Calculated properties

AuCsMn3Te4 in Ima2 by r2SCAN+rVV10 => average volume per atom 33.9 Å³ per atom
C2S2Ta3 in R-3m by vdW-DF3-opt2 => average volume per atom 14.2 Å³ per atom
Be2C2Nb in P-3m1 by DFT (PBEsol) => average volume per atom 8.5 Å³ per atom
Al7Ir8Zn in Pm-3m by r2SCAN meta-GGA => average volume per atom 13.4 Å³ per atom
B2Co3Ho in P6/mmm by DFT (PBEsol) => average volume per atom 10.4 Å³ per atom [lab value: volume = 10.99 Å³/atom (diffraction)]
BCaPd6Y in F-43m by r2SCAN meta-GGA => average volume per atom 15.9 Å³ per atom
Li5NbO5 in C2/m by r2SCAN meta-GGA => average volume per atom 9.7 Å³ per atom
β-Ga2O3 by HSE06 hybrid DFT => average volume per atom 10.5 Å³ per atom [lab value: volume = 10.44 Å³/atom (273 K, diffraction)]